compound  space group  case  theory  remark  result  experiment
TiW₃B₄  Amm2, no. 38  -  r²SCAN  -  magnetic moment per atom 0.00 Bohr magnetons per atom  -
β-Si3N4  P63/m  (10-10) surface  r²SCAN  -  valence band maximum below the vacuum level 5.67 eV  -
rubidium tetraperoxoniobate  I4̄2m, no. 121  -  r²SCAN  -  self-trapped hole (STH) level above Ev 2.56 eV; self-trapped hole (STH) binding energy 1.18 eV; O-centered hole polaron level depth 2.56 eV  -
AgZn₃InS₅  P2₁, no. 4  (1 0 2) facet  r²SCAN  -  specific surface energy 0.38 J m⁻²  -
ThMn₂Si₂  I4/mmm, no. 139  -  r²SCAN  -  modulus of rigidity (G) 78 GPa; Young modulus 189 GPa  -
ordered Hf₀.₂₅Zr₀.₇₅O₂  I4̄2m, no. 121  (1 0 5) facet  r²SCAN  -  specific surface energy 1.47 J m⁻²  -
Au3Bi5Sb  P31m  -  r²SCAN  -  magnetic moment per atom 0.00 Bohr magnetons per atom  -
YMoO₃  Pnma, no. 62  gap: HSE06, wavelength: 589, thickness: 500  r2SCAN+U with independent particles and HSE06's gap, where absorption reaches 1 per μm  -  optical absorption edge taken at α = 1 μm⁻¹ 3.16 eV  -
Mg₂Cd₂Te₃Se  C2, no. 5  (2 1 0) facet  r2SCAN+rVV10  -  specific surface energy 0.45 J m⁻²  -
LiZnBO₃  Cc, no. 9  -  r²SCAN  -  self-trapped hole (STH) level above Ev 1.65 eV; self-trapped hole (STH) binding energy 0.65 eV  -
Y₂Mo₄O₁₅  P2₁/c, no. 14  -  HSE06  -  cell volume per atom 16.2 A^3/atom  volume 15.79 Å³/atom (293 K, diffraction)
Ti₂V₂C₃  R3̄m, no. 166  -  r²SCAN  -  modulus of rigidity (G) 152 GPa; Young modulus 377 GPa  -
YInS₂  R3̄m, no. 166  -  r²SCAN  -  high-frequency dielectric constant ε∞ (r2SCAN) 7.65  -
Cu₃VTeS₃  R3m, no. 160  -  r²SCAN  -  mass density 4.64 g/cm3; energy above the convex hull of competing phases -3 meV per atom; cohesive energy 4.05 eV/atom  -
ZrNb2  I4/mmm  (001) surface, slab: large  r²SCAN  -  r²SCAN adsorption energy of H -0.824 eV  -
ZnGa₃ON₃  P1, no. 1  (0 1 0) facet  r²SCAN  -  specific surface energy 1.43 J m⁻²  -
Hf₈BC₇  Fm3̄m, no. 225  -  r²SCAN  -  mass density 12.50 g/cm3; cohesive energy 7.90 eV/atom; N(EF) 0.18 per eV per atom  -
ScHfSb  I4/mmm, no. 139  -  r2SCAN+rVV10  -  average formation energy E_f for a vacancy set 1.86 eV  -
Mn₂VGe  Fm3̄m, no. 225  -  r²SCAN  -  maximum on-site magnetic moment 3.50 μB; net magnetization 1.03 T; abs(P(EF)) 48 %  -
huntite-type ytterbium aluminum borate  -  -  r²SCAN  -  formation enthalpy -3.02 eV/atom  -
MnRh5Zn6  Immm  -  r²SCAN  -  mass density 9.86 g/cm3; energy above the convex hull of competing phases -8 meV per atom; cohesive energy 3.71 eV/atom; N(EF) 0.28 per eV per atom  -
Pt₂InBi  P6̄m2, no. 187  (101̄0) facet  RPA, on RPBE's structures  -  RPA adsorption energy of OH 0.33 eV; RPA adsorption energy of O 1.72 eV; RPA relative adsorption energy Ead(O) − Ead(OH) 1.38 eV  -
moganite (silica)  -  -  r²SCAN  -  calculated band gap Eg 6.59 eV  SiO2 (quartz, P3121): band gap 9.0 eV (approximate)
GaNb3O9  Pmc21  (001) surface  r²SCAN  may be polar  specific surface energy 0.71 J m⁻²  -